Within r2SCAN, the (001) surface of Ta4Ag3Al4C2 in Pm (remark: on the AgAl side of (001), with the saddle 0.01 eV below the gas) is found to have a barrier to splitting gaseous H2O in r2SCAN of 0.00 eV. CuAsF6 in #12 was studied in r2SCAN, where its theoretical band gap equals 0.00 eV. Within r2SCAN, BiBO3 in #167 (remark: no self-trapped carrier was found) is found to have a hole self-trapping energy of 0.00 eV. L12 Pt3V was studied in r2SCAN, for its lowest face, where its surface energy equals 1.93 J/m² and its work function equals 5.15 eV. The (411) surface of Sr2ScO2(BO3) in Ima2 was studied in r2SCAN, where its surface energy equals 1.16 J/m². Within HSEsol, In15CdAg16Se16S15I in #1 is found to have a net moment of 0.00 μB per atom. PbCa3Se3S in #221 was studied in r2SCAN+rVV10, where its volume equals 26.1 Å³ per atom. Within HSE06, WSnCu6S8 in #115 is found to have a theoretical band gap with spin-orbit coupling of 0.60 eV. B2 PdCu in Pm-3m was studied in revTPSS, where its net moment equals 0.00 μB per atom. Within vdW-DF-cx, As2S3 in #166 is found to have a volume of 20.0 Å³ per atom. In experiments on As2S3 (P21/c), the volume is 23.14 Å³/atom (diffraction). Within r2SCAN, the (110) surface of Lu2InSi2 in P4/mbm is found to have a surface energy of 1.04 J/m². The (10-14) surface of Mn2CrSbO6 in R32 was studied in r2SCAN+U, where its surface energy equals 0.88 J/m². Rh3Gd in #166 was studied in r2SCAN, where its volume equals 17.3 Å³ per atom. Interstitial Cu in Hf3Ge2SiO12 in C2/c was studied in r2SCAN, against HSE06's band edges, where its defect's donor level, below the conduction-band bottom equals 1.53 eV, its defect's acceptor level, above the valence-band top equals 4.79 eV and its defect's deepest level, from the nearer band edge equals 2.60 eV. WGa2 in I4/mmm was studied in r2SCAN, where its energy of formation equals 0.28 eV per atom. Within r2SCAN+rVV10, LaSr12Ba4AsS16 in #2 is found to have an energy of formation of -2.41 eV per atom.